We ran DFT-PBEsol on molybdenum in Im-3m, no. 229 (+2.4% uniaxial strain along [111], other dimensions held) and found that its density of states within about 0.2 eV of the Fermi energy is 0.628 states/eV per atom, its mean Fermi velocity ⟨v_F⟩ is 7.878 10⁵ m/s, its energy relative to the unstrained structure is 10.88 meV/atom and its longitudinal stress in uniaxial tension (+) or compression (−) is 9.161 GPa.
We ran DFT-r2SCAN on BaHfO6PbZr in P4mm, no. 99 (at 5 GPa) (remark: doubtful) and found that its reciprocal of the direction-averaged inverse hole effective mass is 1.690 m_e.
When TiO2 (P42/mnm) is measured, the volume is 10.41 Å³/atom (diffraction). We ran PET-MAD-S 1.6 (machine-learned potential) on rutile TiO2 in P42/mnm and found that its atomic volume is 10.4 Å³/atom.
When BiInSb2Te6 in R3m, no. 160 (at 1 GPa) is calculated with DFT (LDA), the atomic volume is 30.6 Å³/atom.
We ran DFT-PBEsol on lanthanum scandate in P3m1, no. 156 (remark: doubtful: the cell is unstable against strain in DFT) and found that its elastic modulus C11 is 202.0 GPa, its elastic modulus C12 is 157.6 GPa, its elastic modulus C13 is 83.58 GPa, its elastic modulus C33 is 142.2 GPa and its elastic modulus C44 is 66.77 GPa.
We ran r2SCAN+D3(BJ) on BGaN2 in Pmm2, no. 25 and found that its atomic volume is 11.8 Å³/atom.
We ran MACE-MPA-0 (machine-learned potential) on TaRuGe in P4/nmm and found that its E_f is -0.13 eV/atom.
We ran AM05 on HgMnS2 in Cm, no. 8 (remark: doubtful) and found that its reciprocal of the direction-averaged inverse hole effective mass is 1.212 m_e.
We ran PBE+D3(BJ) on LiMg2Zn in Fm-3m, no. 225 and found that its E_f is -0.16 eV/atom.
When HfPtS4 in P2/m, no. 10 (-4.5% uniaxial strain along [001], other dimensions held) is calculated with MACE-MPA-0+D3(BJ) (machine-learned potential), the energy relative to the unstrained structure is 14.14 meV/atom and the longitudinal stress in uniaxial tension (+) or compression (−) is -5.235 GPa.
We ran DFT-PBE on hcp thallium (+1% biaxial strain in the (0001) plane) and found that its density of states within about 0.2 eV of the Fermi energy is 0.454 states/eV per atom, its mean Fermi velocity ⟨v_F⟩ is 10.30 10⁵ m/s and its half-trace of the in-plane stress tensor (compression negative) is 0.459 GPa.
When Al4GaSb5 in Imm2, no. 44 (-0.75% biaxial strain in the (100) plane) is calculated with DFT-PBEsol (remark: doubtful), the direction-averaged optical dielectric constant is 12.95 and the zero-frequency electronic refractive index (directional average) is 3.599.